Simulation summary

We ran PBE+D3 on cubic Se (No. 221) and found that its density of states within about 0.2 eV of the Fermi level is 0.496 states/eV per atom, its mean Fermi velocity is 15.89 10⁵ m/s and its energy relative to the P3221 structure is 125.8 meV/atom. When trigonal GaGe2SbSe5 (No. 156) is calculated with LDA (remark: doubtful: it includes the strain energy of another functional's geometry), the formation energy is -0.28 eV per atom. When tetragonal mercury bromide HgBr2 (No. 137) (-1% biaxial strain in the (001) plane) is calculated with r²SCAN+D3(BJ) (remark: without LO-TO splitting), the highest zone-center phonon is 168 cm⁻¹. We ran PBEsol on monoclinic intermetallic IrCu5 (No. 12) and found that its volume is 11.9 Å³ per atom. We ran AM05 on In2GaSb3 (Imm2) (+3.6% uniaxial strain along [100]) and found that its uniaxial stress, positive in tension is 2.011 GPa. When orthorhombic intermetallic Mn2FeNi9 (No. 65) (-2% biaxial strain in the (001) plane) is calculated with MACE-MPA-0 (machine-learned potential), the energy relative to the unstrained cell is 8.998 meV/atom and the mean in-plane stress, positive in tension is -6.669 GPa. When cubic O3Re (at 10 GPa) is calculated with AM05, the volume is 12.8 Å³ per atom. When O3Re (Pm-3m) at ambient pressure is measured, the volume is 13.02 Å³/atom (diffraction). We ran PBEsol on orthorhombic Pb3S2Se (No. 71) and found that its longest distance from Pb to its first shell of neighbours is 3.039 Å. We ran r²SCAN+rVV10 on trigonal S3SeTi2 (No. 156) (+1.5% biaxial strain in the (0001) plane) (remark: doubtful) and found that its density of states within about 0.2 eV of the Fermi level is 0.122 states/eV per atom. When NaLiMn4S8 (F-43m) (-1% biaxial strain in the (110) plane) is calculated with PET-OMat-S (machine-learned potential), the volume is 18.4 Å³ per atom. We ran LAK on monoclinic nickel niobium germanide Ni4NbGe3 (No. 6) (remark: doubtful: it includes the strain energy of another functional's geometry) and found that its formation energy is -0.06 eV per atom. When trigonal AlBGaN3 (No. 156) (at 6 GPa) is calculated with PBEsol, the hole mass (harmonic mean over directions) is 0.656 m_e.